DFT results

Within r2SCAN, the beta-barium orthotitanate (001) surface is found to have a surface energy of 0.68 J/m². Cs₂YbCdF₆ [Fm3̄m] was studied in r2SCAN, where its magnetic moment equals 0.00 μB per atom. Within r2SCAN+rVV10, Tl₂Cd₃Se₄ [Ibam] is found to have a magnetic moment of 0.00 μB per atom. Na2CoGeO4 [Pc] was studied in a test of r2SCAN's magnetic order (no splitting calculated), where its mean altermagnetic splitting in HSE06 equals 0.000 eV. Within r2SCAN, LiPt₂Al [Fm3̄m] is found to have a density of 13.27 g/cm³, an energy above competing phases of 18 meV/atom, a cohesive energy of 5.13 eV/atom and a states at Fermi level of 0.48 per eV per atom. Li₂CrF₆ [P2₁/c] was studied in r2SCAN+U, where its formation energy equals -2.95 eV per atom. BaMn₇O₁₂ [Pm] was studied in r2SCAN, where its volume equals 12.7 Å³ per atom. CsAu₂Bi [I4₁/amd] was studied in HSE06, where its calculated band gap equals 0.00 eV. Within PBE, tungsten(III) oxide (W₂O₃) [R3̄c] (no spin) is found to have a volume of 10.8 Å³ per atom. Within r2SCAN, Fe2F5 [P2/m] is found to have a formation energy of -2.45 eV per atom. Within PBE, YPtSi [Pnma] (no spin) is found to have a density of 9.18 g/cm³, a cohesive energy of 5.97 eV/atom and a states at Fermi level of 0.44 per eV per atom. Within r2SCAN, Ba₃ZnS₄ [I4̄3m] is found to have a formation energy of -1.91 eV per atom. USiO₅ [P4/n] was studied in r2SCAN, where its density equals 5.94 g/cm³ and its cohesive energy equals 6.55 eV/atom. Within r2SCAN, ScTa₃N₄ [P6₃/mmc] is found to have a magnetic moment of 0.00 μB per atom. Sr2CaRuO6 [P21/c] was studied in r2SCAN (remark: the magnetic order is undecided), where its largest atomic moment equals 1.09 μB, its magnetisation equals 0.17 T, its size of the spin polarisation at Fermi level equals 100 % and its lead of parallel spins over the best other order equals 0.0 meV per magnetic atom. POI₂Br [P1̄] was studied in HSE06, where its calculated least direct gap equals 3.18 eV. Within r2SCAN+U, chromium phosphate (CrPO₄) [I4₁md] is found to have a volume of 8.8 Å³ per atom. Experiment gives CrPO4 (Imma) a volume of 11.74 Å³/atom (diffraction). wurtzite-derived magnesium germanium nitride was studied in PBE, where its magnetic moment equals 0.00 μB per atom. KHgF₃ [R3c] was studied in r2SCAN, where its volume equals 17.4 Å³ per atom. Experiment gives KHgF3 (Cmmm) a volume of 17.15 Å³/atom (diffraction). Within a learned potential, on a structure that the potential relaxed and DFT didn't, Ti₂WO₇ [P2₁/m] is found to have a volume by a learned potential, on a structure that it relaxed and DFT didn't of 11.70 Å³ per atom, a formation energy by a learned potential, on a structure that it relaxed and DFT didn't of -2.807 eV per atom and an energy above rivals by a learned potential, on a structure that it relaxed and DFT didn't of 38 meV per atom. Within r2SCAN+D4, PHCl₂ [P1̄] is found to have a formation energy of -0.55 eV per atom. BaPtPb₃ [I4mm] was studied in r2SCAN, where its volume equals 30.0 Å³ per atom. Hg2MnI6 [P42/nmc] was studied in r2SCAN+U+rVV10, where its calculated least direct gap equals 1.82 eV. Sc4Sn3S12 [P2/m] was studied in r2SCAN, where its formation energy equals -1.34 eV per atom. Within r2SCAN, divanadium hydride (V₂H) [I4₁/amd] is found to have a density of 6.00 g/cm³, an energy above competing phases of 34 meV/atom, a cohesive energy of 4.05 eV/atom and a states at Fermi level of 0.78 per eV per atom. Within r2SCAN, Cs₂LiScI₆ [P3̄m1] is found to have an electronic permittivity by r2SCAN of 3.84. silver cyanide (AgCN) [R3m] was studied in r2SCAN, where its density equals 4.07 g/cm³, its energy above competing phases equals 475 meV/atom and its cohesive energy equals 4.62 eV/atom. When AgCN (R3m) is measured, the density is 3.95 g/cm³ (given as specific gravity). CaTi₂O₅ [C2/m] was studied in r2SCAN, where its density equals 3.95 g/cm³, its energy above competing phases equals 33 meV/atom and its cohesive energy equals 6.58 eV/atom. Within HSE06, NbNTe [P4/nmm] is found to have a calculated band gap of 0.00 eV. LiVO₂F₂ [P2₁/c] was studied in r2SCAN+U, where its oxidation limit against Li equals 4.44 V, its reduction limit against Li equals 3.96 V, its capacity for Li of the first step of oxidation equals 105 mAh/g and its capacity for Li of the first step of reduction equals 63 mAh/g. BaMgZnBi2 [P3m1] was studied in HSE06+D3, where its calculated band gap equals 0.19 eV. Within r2SCAN+rVV10, cesium tetrachloromercurate (Cs₂HgCl₄) [I4/mmm] is found to have a formation energy of -1.75 eV per atom.